Benchmark for C14H16N2O6 (P-1)

Volume. Calculations give 8.6 Å³/atom with r2SCAN+D3(BJ)-ATM, 8.188 Å³/atom with SCAN+rVV10, 8.517 Å³/atom with PET-MAD-S 1.6+D3(BJ) (machine-learned potential), 8.858 Å³/atom with HSE06+D3(BJ), 8.54 Å³/atom with rVV10 and 8.512 Å³/atom with r2SCAN+D3(BJ). Measurements give 9.51 Å³/atom (298 K, diffraction).